DFT results

double perovskite Ba2ScNbO6 by DFT-LDA -> mean clamped-ion dielectric constant 5.311, long-wavelength refractive index n∞ averaged over polarisation directions 2.304, Δn (ne − no) 0.000
Mg4Hg2Te5S (P1) by HSE06 hybrid DFT -> max. Γ phonon freq. (computed cell) 319.7 cm^-1, formation energy referenced to the Cc phases of Mg2HgTe3 and Mg2HgS3 30.39 meV atom⁻¹
B5N3P2 (Cm) by r2SCAN meta-GGA -> ΔHf -0.57 eV/atom
CdCN2 (R-3m), +1% biaxial strain in the (0001) plane by PET-MAD-S 1.6 (machine-learned potential) -> cell volume per atom 13.4 A^3/atom; vs observed: unstrained CdCN2 (R-3m): volume = 13.10 Å³/atom (diffraction)
AlGaSe4 (P1) by PET-OMat-S+D3(BJ) (machine-learned potential) -> max. Γ phonon freq. (computed cell) 416.7 cm^-1, formation energy referenced to the P-1 phases of GaSe2 and AlSe2 0.615 meV atom⁻¹
AuCd5 (P-62m) by vdW-DF-C09 -> cell volume per atom 19.0 A^3/atom
InAl5N4As2 (R3) by evGW@r2SCAN -> theoretical band-gap energy 2.14 eV
Cs2AgCl7 (I4/mmm) by DFT (PBEsol) -> theoretical band-gap energy 0.92 eV
Ta2Nb2CN (P3m1), -2% biaxial strain in the (11-20) plane by HSE06 hybrid DFT -> cell volume per atom 13.2 A^3/atom
MgPbBeSnTe4 (P2/m) by DFT (PBEsol) (remark: without LO-TO splitting) -> highest phonon wavenumber at q = 0 (without LO–TO splitting) 224 cm^-1
ZrPd2Mg (Fm-3m) by DFT (PBEsol) (remark: without LO-TO splitting) -> highest phonon wavenumber at q = 0 (without LO–TO splitting) 265 cm^-1
PbSiO3 (Pm-3m) by B3PW91 -> theoretical band-gap energy 3.13 eV
SrLaAgIn (F-43m) by PET-OMAD-S (machine-learned potential) -> K0 42 GPa
FeGe (Pm-3m) by DFT (PBEsol) -> cell volume per atom 11.6 A^3/atom; vs observed: FeGe (P213): volume = 12.89 Å³/atom (diffraction)
TaRu2Al (Fm-3m), on the lattice of TaCo2Al by BLYP (remark: without LO-TO splitting) -> highest phonon wavenumber at q = 0 (without LO–TO splitting) 332 cm^-1
Ni2Cu2Al (I4/mmm), +1% biaxial strain in the (001) plane by DFT-LDA -> electronic density of states near the Fermi level (within about 0.2 eV) 0.442 states/eV per atom
CoAsO4 (C2/m) by MACE-MPA-0+D3(BJ) (machine-learned potential) -> cell volume per atom 10.7 A^3/atom
AgCd2AlSe4 (I-42m) by r2SCAN meta-GGA -> cell volume per atom 26.7 A^3/atom
CaGa2S4 (Cccm) by r2SCAN meta-GGA -> cell volume per atom 22.2 A^3/atom; vs observed: CaGa2S4 (P21/c): volume = 22.55 Å³/atom (270 K, diffraction)
SrO2 (Immm) by MACE-MPA-0 (machine-learned potential) -> cell volume per atom 15.7 A^3/atom; vs observed: SrO2 (I4/mmm): volume = 13.76 Å³/atom (diffraction)
La2AgIn3 (P3m1) by HISS -> electronic density of states near the Fermi level (within about 0.2 eV) 0.130 states/eV per atom, G_VRH 40.81 GPa, aggregate Young's modulus Y (VRH) 99.68 GPa, elastic stiffness c11 120.3 GPa, elastic stiffness c12 45.37 GPa, elastic stiffness c13 33.53 GPa
WPt5 (R32) by SevenNet-0 (machine-learned potential) -> elastic stiffness c44 49.44 GPa, ν (Hill average) 0.402, longitudinal sound velocity vl (polycrystalline) 4.091 km/s, isotropic aggregate VS 1.658 km/s, Debye temperature from elastic constants 223.2 K
NaSrP (P-62m) by DFT-LDA -> effective mass of electrons 0.25 mₑ
Mg2Al2S3Te2 (P-3m1), at 3 GPa by DD-RSH-CAM+SOC -> theoretical lowest direct band-gap energy E_dir 4.009 eV
La2S2Se (Immm) by r2SCAN meta-GGA -> mass per unit volume 4.182 g/cm3, average nearest-neighbor distance 2.909 Å, unit cell dimension a 4.338 Å, lattice parameter b 5.568 Å, cell length c 13.84 Å, average La-site bond length (6 nearest neighbors) 2.936 Å
SnGeSi4 (Imm2) by HSE06 hybrid DFT (remark: doubtful: it includes the strain energy of another functional's geometry) -> ΔHf 0.10 eV/atom
Pb3SnS4 (R-3m), at 8 GPa by DFT (PBEsol) -> wavenumber of the lowest-lying optical phonon at the Brillouin zone centre (negative if imaginary) 51.95 cm^-1
MgBePb2As4 (I-4) by DFT (PBEsol) -> ΔHf -0.03 eV/atom
Pd4Ag (C2/m) by DFT (PBEsol) (remark: doubtful: it relaxed to a cell whose proportions differ from the given one's by over 8%) -> electronic density of states near the Fermi level (within about 0.4 eV) 1.442 states/eV per atom
Ba2SnS4 (P21/m) by r2SCAN+SOC -> ΔHf -1.70 eV/atom
InGa2AlP4 (P-42m), +1% biaxial strain in the (001) plane by PBEsol on HSE06 bands + spin-orbit coupling -> mean mobility of electrons over crystal directions at 300 K 400.9 cm²/Vs, average electron mobility in the strained plane at 300 K 478.5 cm²/Vs, 300 K electron mobility, perpendicular to the plane of strain 245.6 cm²/Vs, 300 K hole mobility μp, avg. over crystal directions 303.2 cm²/Vs, hole mobility at 300 K averaged over directions in the strained plane 245.7 cm²/Vs, out-of-plane hole mobility at 300 K (normal to the strain plane) 418.2 cm²/Vs
SnSiAs2 (I-42d) by MS-B86bl -> ΔHf 0.13 eV/atom